C4H6CoN14 (P-1): theory against experiment

### Volume
| source | value | notes |
|---|---|---|
| r2SCAN+rVV10 | 9.91 Å³/atom | calculated |
| expt. | 10.45 Å³/atom | 293 K, diffraction |